Task: estimate the HSE03 result for the (110) CoPtZn2 surface in Fm-3m (8.3 Å slab).
Answer: calculated electronic band gap 0.0 eV

Q: What does LDA (VWN) give for the (11-20) CSbTi2 surface in R-3m (9.6 Å slab)?
A: The calculated electronic band gap is 0.0 eV.

Q: What does DFT (LDA) give for the (11-20) surface of LuScO2 in R-3m (6.9 Å film)?
A: The calculated electronic band gap is 0.0 eV.

Q: What does hybrid DFT (HSE06) give for a (11-20) film of AsAuLa (thickness ≈ 9 Å, indices referred to the ordered cell)?
A: The calculated electronic band gap is 0.0 eV.

Q: What does hybrid DFT (HSE06) give for Cs2Rb2SeTe in Imma?
A: The calculated electronic band gap is 2.6 eV.

Task: estimate the DFT (PBEsol) result for a (010) film of AgBa (approx. thickness 10 Å, Cd instead of the outermost Ag).
Answer: calculated electronic band gap 0.0 eV

Q: What does HISS give for a sheet of Mo2S5Se3Sn2 in Cm (2-layer)?
A: The calculated electronic band gap is 0.8 eV.

Q: What does HISS give for CoIrNb2Pb2 in P-4m2?
A: The calculated electronic band gap is 1.1 eV.

Q: What does DFT (LDA) give for Zr2Hf4SeS in Amm2?
A: The calculated electronic band gap is 0.0 eV.

Q: What does hybrid DFT (HSE06) give for a (110) film of Al3CuFe2 (≈8-Å-thick layer)?
A: The calculated electronic band gap is 0.0 eV.

Task: estimate the hybrid DFT (HSE06) result for the (010) Al2Ru3Ti surface in Cmmm (19.0 Å slab).
Answer: calculated electronic band gap 0.0 eV

Task: estimate the hybrid DFT (HSE06) result for Al3Fe4Hf4InIr2Rh2 in Fmm2.
Answer: calculated electronic band gap 0.9 eV

Task: estimate the hybrid DFT (HSE06) result for Co2MnTi8W in C2/m.
Answer: calculated electronic band gap 0.0 eV

Q: What does optB88-vdW give for the (100) Pt7Si2Zr surface in I4/mmm (7.9 Å slab)?
A: The calculated electronic band gap is 0.0 eV.

Task: estimate the hybrid DFT (HSE06) result for Sr4MgZnSb2As2 in Cm.
Answer: calculated electronic band gap 1.0 eV

Task: estimate the hybrid DFT (HSE06) result for Co2Pt3 in Fmmm.
Answer: calculated electronic band gap 0.0 eV

Task: estimate the hybrid DFT (HSE06) result for the (001) Al2Ru surface in I4/mmm (8.4 Å slab).
Answer: calculated electronic band gap 0.0 eV
In experiments on bulk Al2Ru (Fddd), the band gap is 0.3 eV (polycrystal, 95% dense, Arrhenius fit of resistivity above 500 K).

Q: What does hybrid DFT (HSE06) give for AuCu4Mg2Zn2 in Imm2?
A: The calculated electronic band gap is 0.0 eV.

Task: estimate the DFT (LDA) result for the (001) C3Nb2Zr2 surface in C2/m (10.7 Å slab).
Answer: calculated electronic band gap 0.0 eV

Q: What does mTASK give for O5Sc2Sr2 in C2/m?
A: The calculated electronic band gap is 5.7 eV.

Task: estimate the hybrid DFT (HSE06) result for the (100) Pt4Ti surface in Imma (7.9 Å slab).
Answer: calculated electronic band gap 0.0 eV

Q: What does HSE12s give for the (10-10) AsMnNb surface in P-62m (11.1 Å slab) (remark: not the ground state)?
A: The calculated electronic band gap is 0.0 eV.

Q: What does HSE12s give for the (100) Ag2GeHgTe4 surface in I-42m (12.7 Å slab)?
A: The calculated electronic band gap is 1.2 eV.

Task: estimate the hybrid DFT (HSE06) result for As2HfP2Ti3 in P3m1.
Answer: calculated electronic band gap 0.0 eV